Calculated properties

At the r2SCAN level, Ti3VZn2 in Cmmm shows a formation energy from the elements of -0.17 eV/atom.
At the r2SCAN level, Am2O2S in P-3m1, #164 shows a formation energy from the elements of -2.93 eV/atom.
According to r2SCAN, RhPtAl2 in I4/mmm, #139 has a formation energy from the elements of -1.08 eV/atom.
According to r2SCAN+rVV10, Tl2PaI2Cl4 in C2/m, #12 has a formation energy from the elements of -1.54 eV/atom.
According to r2SCAN, FeNi5Pd6 in P2/m has a formation energy from the elements of -0.01 eV/atom.
According to r2SCAN+U, Y2FeCrO6 in P2_1/c, #14 has a formation energy from the elements of -3.04 eV/atom.
According to r2SCAN+rVV10, NH4HCO2 in Pc, #7 has a formation energy from the elements of -0.75 eV/atom. As measured, it has a formation enthalpy of -567.5 kJ/mol (quoted from a thermochemical compilation).
At the r2SCAN level, Ti6MnIn2 in P-62m, #189 shows a formation energy from the elements of -0.15 eV/atom.
According to r2SCAN, SrPt2Zn3 in P6/mmm, #191 has a formation energy from the elements of -0.69 eV/atom.
At the r2SCAN+rVV10 level, C12H12F6N4Si in P-1 shows a formation energy from the elements of -0.73 eV/atom.
At the r2SCAN level, LaPd2GaGe in P4/nmm, #129 shows a formation energy from the elements of -0.89 eV/atom.
At the r2SCAN level, TiV5Ga2 in P-4m2 shows a formation energy from the elements of -0.25 eV/atom.
According to r2SCAN, Na3Np2TcN6 in C2/m, #12 has a formation energy from the elements of -0.83 eV/atom.
According to r2SCAN+rVV10, CaPbBr4 in P2/m has a formation energy from the elements of -1.66 eV/atom.
According to r2SCAN+rVV10, PbTe in P6_3/mmc, #194 has a formation energy from the elements of -0.32 eV/atom. In the lab, PbTe (cubic, Fm-3m) shows a formation enthalpy of -68.6 kJ/mol (298 K).
At the r2SCAN level, Pr4Ni7In8 in Cmmm, #65 shows a formation energy from the elements of -0.44 eV/atom.
At the r2SCAN level, BaSc2Ge3O10 in P21/m shows a formation energy from the elements of -2.70 eV/atom.
According to r2SCAN, Zr4RhGa in I422, #97 has a formation energy from the elements of -0.55 eV/atom.
At the r2SCAN+rVV10 level, K4YNp3S8 in R-3m, #166 shows a formation energy from the elements of -2.01 eV/atom.
At the r2SCAN level, Hf2RuPdSb2 in I-42d, #122 shows a formation energy from the elements of -0.82 eV/atom.
According to r2SCAN, LaEuPd4Si4 in P4/mmm, #123 has a formation energy from the elements of -0.90 eV/atom.
According to r2SCAN+rVV10, RbCrP2SeS6 in C2 has a formation energy from the elements of -0.70 eV/atom.
According to r2SCAN+rVV10, Rb3ZrTe3 in C2/m, #12 has a formation energy from the elements of -1.17 eV/atom.
According to r2SCAN+rVV10, RbPdInCl6 in P312, #149 has a formation energy from the elements of -1.38 eV/atom.